Calculated properties

When trigonal MgZn2O3 in P3m1 (+0.75% biaxial strain in the (0001) plane) is calculated with PBE, the energy relative to the unstrained cell is 0.935 meV/atom and the mean in-plane stress, positive in tension is 1.497 GPa. When B2 NiMn is calculated with LDA, the net moment is 2.16 μB/atom. We ran LAK on trigonal GaBNAs in P3m1 and found that its calculated band gap is 0.00 eV. We ran PET-OMat-S (machine-learned potential) on Ga2Al2SnO8 in C2/m (+2% biaxial strain in the (100) plane, other dimensions held) and found that its energy relative to the unstrained cell is 11.45 meV/atom and its mean in-plane stress, positive in tension is 7.612 GPa. When a sheet of Nb2SSe3 is calculated with PBEsol, the mean distance to the nearest neighbour is 2.514 Å, the height between the outermost atoms is 3.402 Å, the lattice constant a is 3.386 Å, the lattice constant b is 5.884 Å and the mean distance from the Nb site to its first shell of neighbours is 2.753 Å. When tetragonal CdCuF4 in P4/mmm is calculated with LDA+U (remark: not the ground state), the net moment is 0.00 μB/atom. When monoclinic Sc3In2Al3N8 in Cm is calculated with PBE, the shortest distance from In to its first shell of neighbours is 2.241 Å and the longest distance from In to its first shell of neighbours is 2.360 Å. We ran PBE on rhombohedral InAlAsSb in R3m (-3.6% biaxial strain in the (0001) plane, other dimensions held) and found that its lowest optical phonon at the zone centre (negative if imaginary) is 41.87 cm⁻¹. When tetragonal Fe3SSe2 in P4/nmm is calculated with r²SCAN (remark: doubtful: it includes the strain energy of another functional's geometry), the energy of formation is -0.11 eV/atom. When ScTaGe2Te2 in P4mm is calculated with RPBE, the density of states within about 0.2 eV of the Fermi level is 0.265 states/eV per atom. We ran SevenNet-l3i5 (machine-learned potential) on rhombohedral Cd5SSe2Te2 in R3m and found that its elastic constant C44 is 11.40 GPa. We ran HSE03 on a two-dimensional (2D) nanosheet of GaSbS3 and found that its calculated smallest direct gap is 1.839 eV. When monoclinic Mg2ZnO3 in C2/c is calculated with r²SCAN0, the calculated band gap is 5.45 eV. We ran RPBE on monoclinic Pd3NiGe4 in Pm (at 10 GPa) and found that its volume is 15.2 Å³/atom. When tetragonal AsGa2AlN4 in P-42m is calculated with SevenNet-l3i5 (machine-learned potential), the lowest optical phonon at the zone centre (negative if imaginary) is 125.1 cm⁻¹. When rhombohedral Ga2TeSe in R3m is calculated with optB86b-vdW, the volume is 27.5 Å³/atom. We ran PBE on monoclinic LiNbO3 (lithium metaniobate) in C2/m and found that its volume is 12.6 Å³/atom. Measurements on LiNbO3 (R3c) find a volume of 10.62 Å³/atom (diffraction). When trigonal Ge2Si3C5 in P3m1 is calculated with PBEsol, the volume is 11.1 Å³/atom. We ran PBE on monoclinic Hf2Ti3Mo3N8 in Pm (at 15 GPa) and found that its lattice constant a is 5.998 Å, its lattice constant b is 3.008 Å, its lattice constant c is 8.833 Å, its density is 9.382 g/cm³, its mean distance to the nearest neighbour is 2.082 Å and its shortest distance from N to its first shell of neighbours is 2.037 Å. We ran PBE on tetragonal PtNiAs in P4/nmm (on the lattice of RhNiAs) and found that its density of states within about 0.2 eV of the Fermi level is 0.623 states/eV per atom. We ran PBEsol+D3(BJ) on cubic AuIn2 in Fm-3m (+1% biaxial strain in the (001) plane) and found that its volume is 22.6 Å³/atom. In the lab, unstrained AuIn2 (Fm-3m) shows a volume of 22.91 Å³/atom (diffraction). We ran WC on NaCl-type scandium monosulphide (+1% biaxial strain in the (001) plane) and found that its calculated band gap is 0.00 eV. Measurements on unstrained ScS (Fm-3m) find a band gap of 0 eV (metallic, no gap). When hexagonal Hf2V in P-6m2 is calculated with SevenNet-0 (machine-learned potential), the elastic constant C44 is 15.77 GPa, the Poisson's ratio (Hill average) is 0.409, the longitudinal speed of sound in a polycrystal is 3.393 km/s, the transverse speed of sound in a polycrystal is 1.332 km/s and the elastic Debye temperature is 166.9 K. We ran PBE on orthorhombic WMo2 in Fmmm (-2% biaxial strain in the (100) plane) and found that its lattice constant a is 3.218 Å, its lattice constant b is 4.392 Å, its lattice constant c is 13.19 Å, its density is 13.38 g/cm³, its mean distance to the nearest neighbour is 2.720 Å and its shortest distance from Mo to its first shell of neighbours is 2.718 Å.